When Cr2O3 (R-3c) is measured, the refractive index is 2.5 (eskolaite, approximate value). According to PBE, Cr2O3 (space group R-3c, #167) (remark: of the electrons alone, at long wavelengths) has a refractive index of 3.14 and a birefringence of 0.121.
In the lab, ZnBi2B2O7 (phase not stated) shows a band gap of 3.03 eV. According to TASK, ZnBi2B2O7 (space group Pba2, #32) (r²SCAN-relaxed geometry) has a theoretical band gap of 3.93 eV.
In experiments on BiAgCs2Br6 (Fm-3m), the smallest direct gap is 2.5 eV (film, optical absorption). According to G₀W₀@r2SCAN, plus r2SCAN's shift by spin-orbit coupling, cubic BiAgCs2Br6 (after r2SCAN+rVV10 structural relaxation) has a theoretical least direct gap of 3.01 eV.
Measurements on BiNaO3 (R-3) find a = 5.567, c = 15.989 Å (ilmenite, powder neutron diffraction). According to r2SCANh, ilmenite-type BiNaO3 has a lattice constant a of 5.558 Å and a lattice constant c of 15.872 Å.
According to r2SCAN+D3, Nb2Rb3AsSe11 (space group Cc, #9) has a lattice constant a of 15.106 Å, a lattice constant b of 13.227 Å, a lattice constant c of 10.042 Å and a cell angle β of 99.98 degrees.
As measured, MgB2 (P6/mmm) has a = 3.086, c = 3.521 Å (hexagonal). According to vdW-DF-cx, hexagonal MgB2 has a lattice constant a of 3.081 Å and a lattice constant c of 3.510 Å.
Experimentally, RhSc (Pm-3m) has a volume of 16.45 Å³/atom (diffraction). At the PET-MAD (a learned potential that was trained on r2SCAN), at its own relaxed structure and not DFT's level, CsCl-type RhSc shows a volume of 16.5 Å³/atom.
Experimentally, CuBiOSe (P4/nmm) has a bulk modulus of 83 GPa (powder, synchrotron XRD in diamond anvil cell). According to SCAN, CuBiOSe (space group P4/nmm, #129) has a bulk modulus of 84 GPa.